Computed values

[HSE] In2GaAlTe4 (C2): softest optical mode frequency at q = 0 (negative if unstable) = 23.93 1/cm
[HSE] SnSe2 (R-3m, no. 166): calculated smallest direct gap = 1.246 eV; vs measured: SnSe2 (CdI2 type, P-3m1): smallest direct gap = 1.62 eV (single crystal, 300 K, forbidden direct transitions, optical absorption edge)
[r²SCAN] InSnBi (F-43m, no. 216): unit-cell edge length a = 7.392 angstrom, ρ = 7.276 g/cm3, mean nearest-neighbor separation = 3.201 angstrom
[r²SCAN] Co3Ge (I4/mmm, no. 139): avg. Fermi velocity v_F = 2.806 10⁵ m/s, DOS spin polarization near E_F = -50.82 %
[optB86b-vdW] In2PAs (R-3m, no. 166): calculated energy gap = 0.00 eV
[LDA] WTaGe2Si2 (Amm2): mean atomic volume = 14.4 Å3/atom
[r²SCAN] Co2PtNiAlSi (I212121, no. 24): ΔH_f = -0.17 eV/atom
[PET-OMAD-S+D3(BJ) (machine-learned potential)] BeZn4S5 (I-4m2, no. 119), +2.4% biaxial strain in the (001) plane (remark: without LO-TO splitting): highest Γ-point phonon frequency = 553 1/cm
[LDA] L12 ZrRh3 (Pm-3m), +3.6% biaxial strain in the (111) plane: calculated energy gap = 0.00 eV
[HSE06+D3(BJ)] Ga4Al4TeSe7 (P3m1, no. 156) (remark: without LO-TO splitting): highest Γ-point phonon frequency = 473 1/cm
[LDA] CdHg6Te7 (R3m, no. 160): ΔH_f = -0.13 eV/atom
[r²SCAN] δ′-NbN (P63/mmc), +1% biaxial strain in the (11-20) plane, other dimensions held (remark: without LO-TO splitting): highest Γ-point phonon frequency = 642 1/cm
[GGA-PBEsol] Cs3AsO4 (P63, no. 173): elastic tensor component C33 = 14.29 GPa, elastic tensor component C44 = 5.49 GPa, Voigt-Reuss-Hill Poisson ratio ν_VRH = 0.336, polycrystalline longitudinal sound velocity = 1.600 km s⁻¹, transverse elastic wave velocity in the polycrystal = 0.795 km s⁻¹, Debye temperature Θ_D from the average sound velocity = 86.63 K
[r²SCAN] Cd2PbS2Te (I-4m2): ΔH_f = -0.57 eV/atom
[HSE] Sn5Ge2Si3 (Imm2, no. 44), -2.4% biaxial strain in the (100) plane: electronic DOS in a window of about ±0.2 eV centered on the Fermi energy = 0.051 states/eV per atom, strain energy E_s = 13.16 meV/atom, average in-plane normal stress (+ tensile, − compressive) = -3.112 GPa
[TASK] Zn3S2Te (P63mc): CBM effective mass = 0.23 m₀
[r²SCAN] RbKAu2SeS (Amm2, no. 38), +0.5% biaxial strain in the (001) plane: unit-cell edge length a = 6.754 angstrom, lattice parameter b = 6.645 angstrom, c-axis length = 8.172 angstrom, ρ = 5.701 g/cm3, mean nearest-neighbor separation = 2.690 angstrom, smallest first-neighbour distance of sulfur = 2.319 angstrom
[HSE12] LaS2 (C2/m): calculated energy gap = 3.05 eV
[r²SCAN] CsKH2S2 (Pm), -1% biaxial strain in the (100) plane: softest optical mode frequency at q = 0 (negative if unstable) = 26.78 1/cm, average electronic part of the relative permittivity = 2.701, polarization-averaged long-wavelength refractive index = 1.643
[AM05] ZrTiAs (I4/mmm, no. 139): electronic DOS in a window of about ±0.2 eV centered on the Fermi energy = 0.537 states/eV per atom
[mBEEF] IrAgZn4Si2 (P-6m2): mean atomic volume = 15.2 Å3/atom
[r²SCAN] CaB2SiO6 (R-3, no. 148), +2% biaxial strain in the (11-20) plane: strain energy E_s = 6.983 meV/atom, average in-plane normal stress (+ tensile, − compressive) = 5.741 GPa
[LAK] Ti3Cu (Fm-3m, no. 225), on the lattice of Ti3Ir: DOS spin polarization near E_F = -20.22 %, largest on-site spin moment = 1.525 μ_B
[PET-MAD-S 1.6 (machine-learned potential)] Zr2AgSi (P4/mmm, no. 123): ΔH_f = -0.34 eV/atom
[GGA-PBEsol] zinc-blende GaN (F-43m), -1.2% biaxial strain in the (110) plane: mean atomic volume = 11.2 Å3/atom; vs measured: unstrained GaN (P63mc): volume = 11.52 Å³/atom (diffraction)
[PET-OMAD-S (machine-learned potential)] HfZrAg2Cu2Al2 (P-4m2, no. 115): G_Hill = 27.45 GPa, Hill-averaged Young's modulus = 76.72 GPa, elastic tensor component C11 = 173.5 GPa, elastic tensor component C12 = 84.63 GPa, elastic tensor component C13 = 115.7 GPa, elastic tensor component C33 = 142.7 GPa
[HSE] SrPtAs (P-6m2): electronic DOS in a window of about ±0.2 eV centered on the Fermi energy = 0.391 states/eV per atom, avg. Fermi velocity v_F = 7.455 10⁵ m/s
[r2SCAN+rVV10] HfZrSe3Te (P3m1, no. 156): unit-cell edge length a = 3.814 angstrom, c-axis length = 12.75 angstrom, ρ = 6.560 g/cm3, mean nearest-neighbor separation = 2.714 angstrom
[r²SCAN] La2Pd2GeAs (P-6m2, no. 187) (remark: without LO-TO splitting): highest Γ-point phonon frequency = 210 1/cm
[r2SCAN-L] Sc2IrCu (Immm, no. 71): electronic DOS in a window of about ±0.4 eV centered on the Fermi energy = 0.603 states/eV per atom
[GGA-PBEsol] Pd4AlGa3 (Im-3m) (remark: doubtful): E_mix (ref. PdAl and PdGa, both Pm-3m) = 7.746 meV/atom
[HSE] Y2ScGaN4 (Pmmm, no. 47): softest optical mode frequency at q = 0 (negative if unstable) = -225.9 1/cm